DFT results

Ir1 Pt1 Si4 (space group P4/mmm, no. 123) (strained +3% in shear between [100] and [001]) was studied in PET-OMat-S (machine-learned potential), where its energy relative to the unstrained cell equals 0.839 meV/atom and its shear stress equals 0.562 GPa.
O12 Pb3 Si3 W1 (space group R3, no. 146) (at the lattice parameters of Pb3Ge3WO12) was studied in GGA-PBEsol, where its computed smallest direct gap equals 3.814 eV.
Ba1 La1 O6 Ru1 Sr1 (space group R3, no. 146) was studied in HSE06@PBE, where its largest spin moment on one atom equals 2.007 μB.
Lu1 O4 Ta1 (space group P-4m2, no. 115) was studied in GGA-PBE, where its lowest optical phonon at the zone centre (negative if imaginary) equals -163.9 cm⁻¹, its mean electronic relative permittivity equals 5.854, its long-wavelength refractive index (mean over directions) equals 2.420 and its birefringence (extraordinary less ordinary index) equals -0.283. Experiment gives Lu1 O4 Ta1 (M'-type fergusonite, P2/a, P2/c) an electronic permittivity of 4.18 (ceramic, 300 K, infrared reflectivity fit).
Within PBE+rVV10L, rock-salt InN (space group Fm-3m) is found to have a density of states within about 0.2 eV of the Fermi level of 0.014 states/eV per atom, a shear modulus (Hill average) of 96.89 GPa, a Young's modulus (Hill average) of 243.3 GPa, an elastic constant C11 of 264.1 GPa, an elastic constant C12 of 116.5 GPa and an elastic constant C44 of 116.2 GPa.
Within PBE+U, Al1 B6 Cr3 O15 (space group R3, no. 146) is found to have a volume of 10.9 Å³ per atom.
Within DFT-LDA, In4 O4 S1 Se1 (space group P-6m2, no. 187) (under biaxial strain of +1% in the (0001) plane) is found to have an energy relative to the unstrained cell of 1.782 meV/atom and a mean in-plane stress, positive in tension of 2.042 GPa.
ordered W0.5Mo0.5O3 (space group P4/nmm, no. 129) (under 5 GPa pressure) was studied in HSE06@PBE, where its computed band gap equals 1.81 eV.